Crystal  Space group  Case  Functional  Remark  Result  measured
AgZnScSe3  Cm  -  HSE06 hybrid DFT  -  computed smallest direct gap 2.279 eV  -
rock-salt ZnO  Fm-3m  -0.75% uniaxial strain along [001]  HSE06 hybrid DFT  -  computed smallest direct gap 3.861 eV  unstrained ZnO (P63mc): band gap 3.37 eV (300 K)
BaGa2O4  P6322  at the lattice parameters of BaAl2O4  HSE06 hybrid DFT  -  computed smallest direct gap 4.862 eV  -
HfSeH2  R3m  -0.75% biaxial strain in the (0001) plane  BLYP  -  computed smallest direct gap 1.013 eV  -
GeO2  I-4  -  r2SCAN meta-GGA  -  computed smallest direct gap 4.514 eV  GeO2 (rutile, P42/mnm): band gap 4.6 eV
GaAl2B2N5  Imm2  -  HSE06 hybrid DFT  -  computed smallest direct gap 4.264 eV  -
InS  P-6m2  at the lattice parameters of InSe  HSE06+D3(BJ)  -  computed smallest direct gap 1.299 eV  unstrained InS (Pnnm): smallest direct gap 2.44 eV (single crystal, 300 K, optical measurements)
GeSiS2Se2  C2  -  HSE06 hybrid DFT  -  computed smallest direct gap 2.926 eV; hole mass (harmonic mean over directions) 1.239 m_e  -
Sc2AlN3  P-3m1  -  r2SCAN0  -  computed smallest direct gap 4.065 eV  -
Ag2GeTeO6  R3  at the lattice parameters of Ag2SiTeO6  DFT-LDA  -  computed smallest direct gap 0.524 eV  -
Ag2AlBO4  I-4  -  DD-r2SCANH+SOC  -  computed smallest direct gap 3.778 eV  -
ordered Sn0.25Si0.75  Cm  -  DFT-LDA  -  computed smallest direct gap 0.482 eV  -
SrSnCl6  Fm-3m  -  HSE06 hybrid DFT  -  computed smallest direct gap 3.524 eV  -
two-layer pseudowollastonite (CaSiO3)  -  (001) in-plane biaxial strain of -1%  revPBE0  -  computed smallest direct gap 7.508 eV  -
chalcopyrite LiInTe2  I-42d  (110) in-plane biaxial strain of +2.4%  HSE06 hybrid DFT  -  computed smallest direct gap 2.097 eV  unstrained LiInTe2 (chalcopyrite, I-42d): band gap 1.46 eV
InAl2BN4  P-42m  +3.6% uniaxial strain parallel to [001]  HSE06 hybrid DFT  -  computed smallest direct gap 3.411 eV  -
MgZn2S2Se  P3m1  -  HSEsol  -  computed smallest direct gap 2.700 eV  -
Na2SiSeO6  R3  (11-20) in-plane biaxial strain of +0.75%  evGW0@r2SCAN  -  computed smallest direct gap 6.507 eV  -
NaTlIn2Cl4  P2/m  -  GW (G0W0@HSE06)  -  computed smallest direct gap 2.930 eV  -
HfSnS4  I-4  -  SOGGA11-X  -  computed smallest direct gap 4.545 eV  -
RbBaSrO6Br  R3m  -  HSE06 hybrid DFT  -  computed smallest direct gap 2.769 eV  -
Ga4Al2BP7  R3m  -  HSE06 hybrid DFT  -  computed smallest direct gap 1.472 eV; hole mass (harmonic mean over directions) 0.282 m_e  -
Sb2O3  P21/c  (010) in-plane biaxial strain of -1.2%  r2SCAN+D3(BJ)  doubtful: it relaxed to a cell whose proportions differ from the given one's by over 8%  computed smallest direct gap 2.944 eV  unstrained Sb2O3 (Pccn): band gap 3.32 eV (powder, UV-Vis diffuse reflectance)
MgO  I4/m  -  B3LYP  -  computed smallest direct gap 5.379 eV  MgO (rock-salt, Fm-3m): band gap 7.8 eV (approximate)
MgCd3Hg2S6  P3m1  -  HSE06 hybrid DFT  -  computed smallest direct gap 1.356 eV  -
scheelite HfGeO4  -  -  HISS  -  computed smallest direct gap 7.539 eV  -
OsGa3  P42/mnm  +2.4% biaxial strain parallel to (001), zero out-of-plane strain  DFT-LDA  -  computed smallest direct gap 0.809 eV  -
InGaBAs3  Cm  at the lattice parameters of InGaBP3  HSE06 hybrid DFT  -  computed smallest direct gap 1.051 eV  -
RbRhS2  R-3m  at the lattice parameters of KRhS2  HSE06 hybrid DFT  -  computed smallest direct gap 2.329 eV  -
AlN  P42/mnm  +1.5% uniaxial strain parallel to [110]  DFT-LDA  -  computed smallest direct gap 3.886 eV  AlN (F-43m): smallest direct gap 5.93 eV (film, spectroscopic ellipsometry)
ScInPbCl6  P312  on the lattice of ScInPbBr6  HSE06 hybrid DFT  -  computed smallest direct gap 4.947 eV  -
Ag3AlGa2O6  C2/m  +2% uniaxial strain along [001], other dimensions held  HSE06 hybrid DFT  -  computed smallest direct gap 2.347 eV  -